Simulation summary

r²SCAN+rVV10 gives Cs₃Au₃Bi₂ intermetallic (R3̄m, no. 166) a D_calc of 7.95 g/cm^3 and a cohesion energy of 2.81 eV atom⁻¹.
r²SCAN+D4 predicts that hexagonal GaTe (P63/mmc) has a net magnetization of 0.0 Bohr magnetons per atom.
In experiments on SbPO4 (P21/m), the highest zone-centre phonon is 1053 cm⁻¹ (monoclinic layered, powder, 300 K, Raman scattering). DFT-HSE06 gives SbPO₄ (antimony phosphate) (P2₁/m, no. 11) (remark: without LO-TO splitting) a highest-frequency Γ mode without LO–TO splitting of 1124 cm-1.
DFT-r2SCAN gives BaSn(BO₃)₂ (R3̄, no. 148) an electronic contribution to the dielectric constant of 3.05.
DFT (LDA) predicts that Zn2VN3 (Cmc21) has a D_calc of 5.64 g/cm^3.
DFT-r2SCAN gives BaAlSiH (P3m1) an electronic dielectric permittivity ε_el (r2SCAN meta-GGA) of 12.06.
DFT-HSE06 predicts that La2AlO3N (I4mm) has a calculated energy band gap of 2.2 eV.
In the lab, BaSe2 (ThC2 type, C2/c) shows a density of 4.94 g/cm³ (X-ray diffraction). r²SCAN+rVV10 gives BaSe2 (I4/mcm) a D_calc of 5.25 g/cm^3, an energy above the lowest-energy combination of other phases of 12 meV atom⁻¹ and a cohesion energy of 4.17 eV atom⁻¹.